Simulation summary

crystal, space group, system, functional, remark, cell volume per atom [A^3/atom], experimental value
ordered SnZr0.5Ti0.5O3, Amm2, -, SevenNet-0 (machine-learned potential), -, 14.4, -
GeSi4, C2/m, +1% uniaxial strain along [010], Tersoff (force field), -, 20.6, -
KCl, -, -, PBE+D3, -, 32.6, "volume = 31.08 Å³/atom (298 K, diffraction)"
NbW3S6Se2, P3m1, -, PBE+D3(BJ), -, 18.2, -
RuCuNb2, P4/mmm, -, PET-OMat-S (machine-learned potential), -, 15.7, -
AgLi2Sb, Fm-3m, -, MACE-MPA-0 (machine-learned potential), -, 17.6, AgLi2Sb (F-43m): volume = 17.83 Å³/atom (diffraction)
Ag2S, P63/mmc, -, SevenNet-l3i5 (machine-learned potential), -, 18.3, Ag2S (P21/c): volume = 18.90 Å³/atom (diffraction)
cubic SrTiO3, Pm-3m, +0.8% biaxial strain in the (001) plane, DFT (PBE), -, 12.4, unstrained SrTiO3 (Pm-3m): volume = 11.91 Å³/atom (diffraction)
AlPN2, P-6m2, -, vdW-DF-cx, -, 12.5, -
PdIn, P-6m2, -, DFT (PBE), -, 18.8, -
cubic perovskite SrNbO3, -, ε_biax = -2.25% in the (110) plane, DFT-LDA, -, 12.4, unstrained SrNbO3 (Pnma): volume = 13.07 Å³/atom (diffraction)
TiNbRu4Al2, P4/mmm, ε_biax = +2% in the (001) plane, vdW-DF, -, 15.4, -
Si3C2Ge, I-4m2, -0.8% uniaxial strain along [110], PET-OMAD-S (machine-learned potential), -, 13.1, -
zinc-blende HfC, F-43m, uniaxial strain ∥ [111]: -1.2%, DFT (PBEsol), -, 15.5, -
2H-CuGaO2, -, ε_biax = -1% in the (11-20) plane, DFT-LDA, -, 10.5, unstrained CuGaO2 (R-3m): volume = 11.32 Å³/atom (diffraction)
orthorhombic SiSe2, -, ε_biax = -0.5% in the (100) plane, rev-vdW-DF2, -, 27.4, unstrained SiSe2 (Ibam): volume = 28.25 Å³/atom (diffraction)
MgCdZn2Te4, Pm, -0.75% biaxial strain in the (001) plane, PET-OMAD-S+D3(BJ) (machine-learned potential), -, 29.4, -
Ti, Fm-3m, -, SCAN, -, 17.3, Ti (P63/mmc): volume = 17.66 Å³/atom (diffraction)
CdAl2CSi, P3m1, under 3 GPa, DFT (PBE), -, 17.0, -
CuInTe2, R3m, +1.6% biaxial strain in the (0001) plane, PET-OMAD-S (machine-learned potential), -, 30.2, unstrained CuInTe2 (I-42d): volume = 29.33 Å³/atom (diffraction)
rock-salt YN, Fm-3m, -, DFT (PBE), -, 14.7, volume = 14.50 Å³/atom (diffraction)
alpha-MnS, Fm-3m, -, r2SCAN meta-GGA, not the ground state, 17.8, volume = 17.82 Å³/atom (diffraction)
Hf4NbC5, R-3m, -, DFT (PBE), -, 12.3, -
HfSi, Cmmm, -, DFT-LDA, -, 16.5, HfSi (Pnma): volume = 16.97 Å³/atom (diffraction)